- Ni₂Ir₂Ru₃ [R3̄m, #166], -1% biaxial strain parallel to (101̄0): HSE06 hybrid DFT calculated band-gap energy 0.00 eV
- Pd3In [Pm-3m], +3.6% biaxial strain in the (110) plane: HSE06 hybrid DFT calculated band-gap energy 0.00 eV
- ZnBa₃Se₄ [R3̄c, #167], ε_[0001] = +1.6%, uniaxial: evGW@r2SCAN calculated band-gap energy 3.13 eV
- La2Au2AlInGa4 [Pmm2]: WC calculated band-gap energy 0.00 eV
- Hg₆S₄SeTe [P3m1, #156], ε_[112̄0] = -3%, uniaxial: r2SCAN meta-GGA calculated band-gap energy 0.00 eV
- NaLiH2S2 [Pm]: DFT-LDA calculated band-gap energy 3.06 eV
- A15 Nb3Sn [Pm-3n], +1% biaxial strain in the (001) plane: LDA (VWN) calculated band-gap energy 0.00 eV; vs measured: unstrained Nb3Sn (A15, Pm-3n): band gap = 0 eV (a metal, no gap)
- Ni₂Co₃Pd₂ [R3m, #160], -1% biaxial strain parallel to (112̄0): GGA-PBEsol calculated band-gap energy 0.00 eV
- ReTa₄Se₁₀ [Cm, #8]: HSE03 calculated band-gap energy 0.00 eV
- PdTa [P4/nmm, #129], +3% biaxial strain parallel to (001): MN12-SX calculated band-gap energy 0.00 eV
- C₆H₁₈Cl₄P₂Si [P2₁/c, #14], at p = 2 GPa: RS-DDH calculated band-gap energy 7.02 eV
- ordered Al₀.₅In₀.₅S [R3m, #160], at the lattice parameters of ScInS₂: HSE06 hybrid DFT (remark: doubtful: a control may not isolate what it is meant to, or may not be quite as described) calculated band-gap energy 0.89 eV
- In₂Sr₆O [Fm3̄m, #225], ε_[111] = -1%, uniaxial: HSE06 hybrid DFT calculated band-gap energy 0.00 eV
- C₁₆H₁₁IS [P1, #1]: r2SCAN+D4 calculated band-gap energy 1.51 eV
- NbS₂ [P6̄m2, #187], at p = 4 GPa: GFN1-xTB (tight binding) (remark: doubtful: it relaxed to a cell whose proportions differ from the given one's by over 8%) calculated band-gap energy 0.00 eV; vs measured: NbS2 (P63/mmc) at ambient pressure: band gap = 0 eV (a metal, no gap)
- Ga₂Ir₄VMg [P4/mmm, #123]: BEEF-vdW calculated band-gap energy 0.00 eV
- CsCl-type SrS, at p = 4.5 GPa: HSE06 hybrid DFT calculated band-gap energy 2.56 eV; vs measured: SrS (Fm-3m) at ambient pressure: band gap = 4.32 eV (an indirect gap, at an unstated temperature)
- Ga₅InB₂P₈ [R3m, #160], at the lattice parameters of InGa₅B₂As₈: r2SCAN meta-GGA calculated band-gap energy 0.21 eV
- CO2 [P6222]: M06 calculated band-gap energy 9.51 eV
- AlGa₇Te₂Se₆ [P3m1, #156], +2% uniaxial deformation along [11̄00], cell otherwise fixed: HSE06+D3(BJ) calculated band-gap energy 1.41 eV
- La2YO2 [I4/mmm], +3.6% uniaxial strain along [100]: HSE06 hybrid DFT calculated band-gap energy 0.00 eV
- IrRu₅ [Cmmm, #65]: PBEsol+DMFT calculated band-gap energy 0.00 eV
- RhLiS₂ [R3̄m, #166]: QSGW calculated band-gap energy 2.06 eV
- Pt₃S₂Se₂Te₂ [P3m1, #156]: HSE06+D3(BJ) calculated band-gap energy 0.00 eV